Computed values

[DFT (r2SCAN)] CaCuO2 in P4/mmm (remark: without LO-TO splitting): highest optical phonon frequency at Γ = 600 cm-1 [experiment: CaCuO2 (infinite-layer, P4/mmm): highest zone-centre phonon 573 cm⁻¹ (film, 300 K, infrared reflectivity)]
[DFT-PBEsol] orthorhombic B4PAsSb2 in #38: wavenumber of the lowest-lying optical phonon at the Brillouin zone centre (negative if imaginary) = 94.33 cm-1
[PBEsol+D3(BJ)] Ba2CaSnS4 in P2/m (remark: doubtful: it includes the strain energy of another functional's geometry): formation energy from the elements = -1.81 eV/atom
[r2SCAN+rVV10] monoclinic Pb3Si4Ge in #6 (remark: doubtful: it includes the strain energy of another functional's geometry): energy of mixing ΔE_mix (reference states: Pb3Ge5 and Pb3Si5, both in space group Pmm2) = 11.10 meV per atom
[hybrid DFT (HSE06)] Mg3Al2O6 in R3m: calculated VBM–CBM gap = 5.42 eV
[PET-MAD-S 1.6 (machine-learned potential)] monoclinic Mg4BiSbN6 in #8: bulk modulus B = 114 GPa
[DFT (r2SCAN)] cubic ordered BaTe0.75Se0.25 in #221: ρ = 4.956 g/cc, avg. NN distance r_NN = 3.485 Å, cell length a = 6.971 Å, average Se-site bond length (6 nearest neighbors) = 3.485 Å
[DFT-PBEsol] trigonal ordered Mg0.5Zn0.5S0.25Se0.75 in #156, uniaxial [11-20] strain of +1%: wavenumber of the lowest-lying optical phonon at the Brillouin zone centre (negative if imaginary) = 36.43 cm-1, mean electronic dielectric constant ε_∞ = 5.773, polarization-averaged long-wavelength refractive index = 2.403